r2SCAN+rVV10 predicts that triclinic Co1 Ga3 O24 W4 Y4 (P1) has a magnetic moment per atom of 0.00 μB/atom.
GGA-PBEsol predicts that the (110) facet of tetragonal K1 P1 Pt1 Si2 (I4mm) has a specific surface energy of 0.69 J m⁻².
an optimally tuned hybrid predicts that Mg3V2O8 (R-3m) has a theoretical electronic band gap of 5.83 eV. As measured, Mg3V2O8 (Cmce) has an optical gap of 3.85 eV (fundamental absorption boundary, optical absorption).
Boltzmann transport at a constant relaxation time (r2SCAN's bands fitted to HSE06's, with spin-orbit coupling) gives tetragonal K2 Pd1 (I4/mmm) a Fermi surface complexity factor at 600 K for a hole concentration of 10²⁰ cm⁻³ of 1.6.
r²SCAN gives the (100) facet of tetragonal Ca1 Cu2 Ga8 (I4/mmm) an electron work function of 4.33 eV.
Boltzmann equation in PET-MAD, on a structure that the potential relaxed and DFT didn't gives CaRh2O4 (P4122) (temperature: 300) a wave-like tunneling fraction of κ$_L$ at 300 K from the Boltzmann transport equation with a machine learning potential of 2.67 %, a 4-phonon scattering normalised by total scattering for heat-transporting modes at 300 K (phonon Boltzmann equation, MLFF) of 2.7 %, a Λ$_{50}$ at 300 K (phonon BTE, MLIP) of 61.1 nm, a κ$_L$ along a at 300 K (MLIP, BTE) of 13.47 W/m-K, a lattice thermal conductivity along the b axis at 300 K from the Boltzmann transport equation with a machine-learning potential of 13.47 W/m-K and a lattice thermal conductivity along the c axis at 300 K (BTE, MLIP) of 15.80 W/m-K.
HSE gives hexagonal Cu1 Rb1 Se1 (P6$_3$/mmc) a theoretical electronic band gap of 1.32 eV.
PET-MAD, in a cluster expansion on structures that the potential relaxed and DFT didn't predicts that BeAlSiO3N (P21/m) (pair: Al Be) (remark: or higher) has a T for full site disorder (MLIP-based CE) of 4000 K.
r2SCAN+rVV10 gives cubic Ge4 Nd1 O12 Sr3 (Ia$\bar{3}$) (remark: 4f moments left out) a maximum on-site magnetic moment of 0.19 μB, a magnetization of 0.00 T and an energy of the lowest non-ferromagnetic order relative to the ferromagnetic state of -32 meV per magnetic atom.
r2SCAN, at 300 K with vibrations gives hexagonal Cu3 Sn1 (P6$_3$/mmc) a r2SCAN volume at 300 K including vibrational effects of 14.30 Å^3/atom. Measurements on Cu3 Sn1 (Cmcm) find a volume of 14.29 Å³/atom (293 K, diffraction).
r2SCAN+rVV10 predicts that monoclinic O6 Te2 Zr1 (P2$_1$/c) has a calculated density of 4.88 g/cm^3, an energy relative to competing phases of 43 meV atom⁻¹ and an E$_{coh}$ per atom of 5.10 eV per atom.
r2SCAN+U gives monoclinic O6 U1 W1 (P2$_1$/c) an ε$_∞$ of 3.88, a min. optical phonon freq. of 36 cm^-1, a maximum zone-center phonon frequency with LO-TO splitting of 1001 cm^-1, a refractive index for light polarised along the slowest principal axis of 2.06 and a maximum principal value of the tungsten Born effective charge tensor of 5.76 e.
Boltzmann equation in PET-MAD, on a structure that the potential relaxed and DFT didn't predicts that orthorhombic Ac1 O4 Ta1 (Cmc2$_1$) (temperature: 300) has a wave-like tunneling fraction of κ$_L$ at 300 K from the Boltzmann transport equation with a machine learning potential of 17.78 %, a 4-phonon scattering normalised by total scattering for heat-transporting modes at 300 K (phonon Boltzmann equation, MLFF) of 6.9 %, a Λ$_{50}$ at 300 K (phonon BTE, MLIP) of 4.2 nm, a κ$_L$ along a at 300 K (MLIP, BTE) of 3.88 W/m-K, a lattice thermal conductivity along the b axis at 300 K from the Boltzmann transport equation with a machine-learning potential of 1.08 W/m-K and a lattice thermal conductivity along the c axis at 300 K (BTE, MLIP) of 1.96 W/m-K.
the bands' velocities (r2SCAN, with PBEsol's spin-orbit correction) gives orthorhombic Ag1 Au2 Pd2 (Cmmm) (spin-orbit: if heavy) an unscreened plasma frequency ω$_p$ from the r²SCAN functional of 4.92 eV.
r²SCAN gives HfZr7O16 (I-4m2) a magnetic moment per atom of 0.00 μB/atom.
r2SCAN+rVV10 gives hexagonal Bi1 Mg3 N1 (P6$_3$/mmc) a theoretical electronic band gap of 1.12 eV.
r²SCAN predicts that CoAlO3 (R-3) has a bulk elastic modulus of 263 GPa.
r²SCAN predicts that CaB2C14 (Fmm2) has a magnetic moment per atom of 0.00 μB/atom.
r²SCAN predicts that cubic Cu3 Po4 Ta1 (P$\bar{4}$3m) has a bulk elastic modulus of 32 GPa.
r2SCAN0 predicts that CsYHf2O6 (P-31m) has an ε$_∞$ of 2.76, a frequency of the lowest-lying optic mode at the zone centre of -5 cm^-1 and a maximum zone-center phonon frequency with LO-TO splitting of 645 cm^-1.
r2SCAN+U predicts that Magnéli phase Ti$_7$O$_{13}$ has a formation energy of -3.27 eV per atom. In the lab, it shows a formation enthalpy of -6178 kJ/mol (298 K).
r2SCAN+rVV10 gives orthorhombic SnTe (tin(II) telluride) (Pnma) (temperature: 300) a lattice thermal conductivity along the most conductive direction at 300 K (BTE, r2SCAN) of 2.06 W/m-K, a r2SCAN-BTE orientationally averaged lattice thermal conductivity at 300 K in the isotopically pure limit of 1.37 W/m-K, a fractional four-phonon contribution to the inverse lifetime of heat-carrying phonons at 300 K from Boltzmann transport theory at the r2SCAN level of 24.7 %, a MFP below which phonons contribute 50% of κ$_{lat}$ at 300 K (r²SCAN, BTE) of 9.6 nm, a lattice thermal conductivity along the a axis at 300 K from the Boltzmann transport equation with r2SCAN of 0.63 W/m-K and a b-axis κ$_l$ at T = 300 K obtained by solving the BTE with the r²SCAN functional of 2.06 W/m-K. In experiments on SnTe (Fm-3m), the thermal conductivity is 9.1 W/(m K) (300 K).
HSE predicts that rhombohedral Al2 C3 N6 (R$\bar{3}$c) has an average volume per atom of 10.7 Å^3/atom.
r²SCAN gives Y2Zr3Pt6Sb6 (Cm) a magnetic moment per atom of 0.00 μB/atom.